First-principles data

Within hybrid DFT (HSE06), a neutral Si vacancy (site 2 of 2) in NaPd3Si2 (Imm2) (36-atom supercell) is found to have a DOS near EF (about ±0.4 eV) of 0.224 states/eV per atom.
Within DFT (r2SCAN), Al substituting for Au in TiAu2 (I4/mmm) (1 in 18) is found to have a DOS near EF (about ±0.4 eV) of 0.579 states/eV per atom, a spin polarisation of the electronic states near the Fermi level of 47.83 %, a total spin magnetic moment of the cell of 6.043 μ_B and a maximum atom-resolved spin moment of 0.708 μ_B.
Within SOGGA11, UIr2Si2 (I4/mmm) is found to have a DOS near EF (about ±0.4 eV) of 1.312 states/eV per atom and a maximum atom-resolved spin moment of 1.599 μ_B. When UIr2Si2 (P4/nmm) is measured, the ordered moment is 0.1 μB (for U, neutron diffraction).
Sr4MoVO8 (Cmmm) was studied in DFT (r2SCAN), where its DOS near EF (about ±0.4 eV) equals 0.226 states/eV per atom, its spin polarisation of the electronic states near the Fermi level equals 83.81 % and its maximum atom-resolved spin moment equals 1.250 μ_B.
A Ta dopant on a Cu site (site 2 of 2) in famatinite-type Cu3AsSe4 (sublattice concentration 1/15) was studied in DFT (r2SCAN), where its DOS near EF (about ±0.4 eV) equals 0.368 states/eV per atom.
Within hybrid DFT (HSE06), TiAgAl5 (Cm) is found to have a DOS near EF (about ±0.4 eV) of 0.345 states/eV per atom.
Within optPBE-vdW, ordered Sn0.4Ge0.3Si0.3 (Cm) is found to have a DOS near EF (about ±0.4 eV) of 0.165 states/eV per atom.
nickel monoboride (C2/c) was studied in DFT (r2SCAN), where its DOS near EF (about ±0.4 eV) equals 0.456 states/eV per atom.
Within OFR2, Sc substituting for Ti (site 1 of 2) in Ta3NbTi2C6 (P3m1) (1 in 8) is found to have a DOS near EF (about ±0.4 eV) of 0.309 states/eV per atom.
Within DFT-PBEsol, neutral Zn on the Sc site (next to 4 Al, 3 Pd and 1 Zn) in Sc4PdZnAl2 (R-3m) (32-atom supercell) is found to have a DOS near EF (about ±0.4 eV) of 0.654 states/eV per atom.
A neutral Ti vacancy (site 2 of 6) in Ti6PtNiSi8 (Pm) (32-atom cell) was studied in DFT-PBEsol, where its DOS near EF (about ±0.4 eV) equals 0.600 states/eV per atom.
Within DFT-PBEsol, a Ga dopant on a Ge site (next to 4 Ni, 4 Pd and 1 Ti) in TiPdNi2Ge2 (P4mm) (sublattice concentration 1/8) is found to have a DOS near EF (about ±0.4 eV) of 0.901 states/eV per atom, a total spin magnetic moment of the cell of 0.000 μ_B and a maximum atom-resolved spin moment of 0.000 μ_B.
A Cr dopant on a Co site in full-Heusler Co2MnGa (sublattice concentration 1/16) was studied in DFT (r2SCAN) (remark: doubtful), where its DOS near EF (about ±0.4 eV) equals 0.712 states/eV per atom, its spin polarisation of the electronic states near the Fermi level equals 9.43 %, its total spin magnetic moment of the cell equals 31.88 μ_B and its maximum atom-resolved spin moment equals 3.157 μ_B.
A Tl dopant on a Ga site in CaRh2GaSi (P4/nmm) (sublattice concentration 1/6) was studied in HISS, where its DOS near EF (about ±0.4 eV) equals 0.260 states/eV per atom.
A Cd dopant on a Sc site in ScZrRuGa (P4mm) (sublattice concentration 1/8) was studied in hybrid DFT (HSE06), where its DOS near EF (about ±0.4 eV) equals 0.215 states/eV per atom.
ZrNb3N4 (P-6m2) was studied in r²SCAN+SOC, where its DOS near EF (about ±0.4 eV) equals 0.253 states/eV per atom.
MgAg3Zn3 (P63/m) was studied in DFT (r2SCAN), where its DOS near EF (about ±0.4 eV) equals 0.248 states/eV per atom.
Neutral Tl on the Pt site (11-fold site) in Pt5TlP (P4/mmm) (28-atom supercell) was studied in r²SCAN+rVV10, where its DOS near EF (about ±0.4 eV) equals 0.320 states/eV per atom.
WMo3P6As2 (Cm) was studied in GAM, where its DOS near EF (about ±0.4 eV) equals 0.192 states/eV per atom.
A neutral Mo vacancy (site 3 of 3) in TaMo3Se6Te2 (P1) (24-atom cell) was studied in hybrid DFT (HSE06), where its DOS near EF (about ±0.4 eV) equals 0.290 states/eV per atom.
A Si dopant on an As site (4-fold site) in LaIrRhAs2 (Cmme) (sublattice concentration 1/12) was studied in r²SCAN+SOC, where its DOS near EF (about ±0.4 eV) equals 0.562 states/eV per atom.
RuCo2Rh6 (Immm) was studied in TM, where its DOS near EF (about ±0.4 eV) equals 1.362 states/eV per atom, its spin polarisation of the electronic states near the Fermi level equals 5.10 % and its maximum atom-resolved spin moment equals 1.300 μ_B.
Within DFT (r2SCAN), neutral H in an interstitial position in Ti6ZnSn (Pm-3) (32-atom supercell) is found to have a DOS near EF (about ±0.4 eV) of 1.238 states/eV per atom.
A neutral Au vacancy (next to 8 Au and 4 Nb) in NbAu4Ag (P4/mmm) (24-atom supercell) was studied in hybrid DFT (HSE06), where its DOS near EF (about ±0.4 eV) equals 0.435 states/eV per atom.